DFT results

compound & symmetry & case & experimental value & theory & remark & mean atomic volume [Å³/atom] \\
\hline
tetragonal Ga2AgMn & P4/mmm & - & - & MACE-MPA-0 (machine-learned potential) & - & 15 \\
rhombohedral Sc2CS & R-3m & - & - & r²SCAN & - & 15 \\
trigonal GaIn5N3As3 & P3m1 & - & - & r²SCAN & - & 17 \\
NaCdF3 & Pm-3m & - & - & r2SCAN+rVV10 & - & 17 \\
C14H8S6 & P21/c & at 4 GPa & C14H8S6 (P21/c) at ambient pressure: volume = 13.42 Å³/atom (298 K, diffraction) & PET-OMat-S+D3(BJ) (machine-learned potential) & - & 11 \\
trigonal TiSi3TaC5 & P3m1 & - & - & r²SCAN & - & 12 \\
orthorhombic Ru3Si2B2 & Cmmm & - & - & r2SCAN+SOC & - & 11 \\
monoclinic TaZr2HfSe8 & P2/m & - & - & r2SCAN+D3(BJ) & - & 24 \\
tetragonal PbCdRb2Te4 & I-42m & - & - & BEEF-vdW & - & 40 \\
rhombohedral Bi2ZnTe & R3m & - & - & PET-OMAD-S+D3(BJ) (machine-learned potential) & - & 31 \\
trigonal Hf3Br2Cl4 & P3m1 & - & - & HSE06+D3 & - & 22 \\
trigonal Al3In3P2As4 & P3m1 & biaxial ε_∥ = -1.5%, (0001) plane & - & HSE & - & 24 \\
tetragonal Ag4PdCa5 & P4/mmm & - & - & PET-OMAD-S (machine-learned potential) & - & 23 \\
monoclinic Ti3C2O & C2/m & - & - & HSE & - & 10 \\
Cu2CoAlO4 & P-3m1 & - & - & CHGNet 0.3.0 (machine-learned potential) & - & 10 \\
B20 chromium monogermanide & - & spin arrangement: tetrahedral & - & r²SCAN & doubtful & 15 \\